Formula; Symmetry; System; Functional; Remark; Volume [Å³/atom]; experiment
monoclinic Hg2CdMgS4; #6; -; r2SCAN meta-GGA; -; 25; -
L12 CrNi3; Pm-3m; -; r2SCAN meta-GGA; -; 11; -
tetragonal NbTaTi2C4; #99; -; HSE06 hybrid DFT; -; 11; -
tetragonal LaP2O4I; #123; -; mBEEF; doubtful: it relaxed to a cell whose proportions differ from the given one's by over 8%; 18; -
trigonal PtSnHfS6; #156; -; HSE06+D3(BJ); -; 20; -
cubic TaKO3; #221; relaxed from Pm-3m; DFT (PBEsol); -; 13; volume = 12.69 Å³/atom (298 K, diffraction)
stannite SnMnCu2Se4; #121; -; DFT (PBEsol); -; 23; -
orthorhombic TaSnGe2; #26; -; DFT (PBEsol); -; 22; -
trigonal Zn5CdS3Se3; #156; -; DFT (PBEsol); -; 22; -
monoclinic InAlSSe2; #9; -; PET-OMAD-S (machine-learned potential); -; 26; -
trigonal K2Rb3CsAs2; #156; P = 3 GPa; HSE06 hybrid DFT; -; 36; -
tetragonal AuSrGe3; #107; -; SevenNet-0 (machine-learned potential); -; 22; -
cubic TiZr3O8; #215; biaxial ε∥ = +1.6%, (001) plane; r2SCAN meta-GGA; -; 11; -
Cu2CaGeTe4; I-42m; -2.4% biaxial strain in the (100) plane; PBEsol+D3; -; 28; -
trigonal GaBP2; #156; +1% [1-100] uniaxial strain; MS-PBEl; -; 16; -
tetragonal AuRhSc2; #123; -; MACE-MPA-0 (machine-learned potential); -; 18; -